Calculated properties

alpha-Co2O4Si / hybrid DFT (HSE06) / spin contribution to the Co magnetic moment 2.64 μB [expt.: ordered moment = 3.3 μB (olivine, for Co, neutron diffraction)]
monoclinic BLiO2 (P2_1/c, monoclinic) / LAK / volume per atom 9.3 Å3/atom [expt.: volume = 9.26 Å³/atom (diffraction)]
Fe4O5 (Cmcm) / DFT (LDA) / spin contribution to the Fe magnetic moment 3.07 μB / spin contribution to the O magnetic moment 0.04 μB
ceria (CeO2) (Fm-3m) / r²SCAN+D3 / C33 369 GPa / C44 57.7 GPa / C66 57.7 GPa [expt.: C44 = 60 GPa (Brillouin scattering)]
Ba3NiSb2O9 (P63mc) / PBE+U / ΔEf -2.29 eV/atom
helvine (Be3Mn4O12SSi3) / RPBE / ΔEf -2.16 eV/atom
cubic Cr2Se4Zn (Fd-3m, cubic) / DFT (r2SCAN) / spin contribution to the Cr magnetic moment 2.92 μB [expt.: ordered moment = 3 μB (for Cr, 4.2 K)]
monticellite (CaMgSiO4) (Pnma) / vdW-DF3-opt2 / ΔEf -3.15 eV/atom [expt.: formation enthalpy = -2262.7 kJ/mol, or -3.3502 eV/atom (monticellite, 298.15 K)]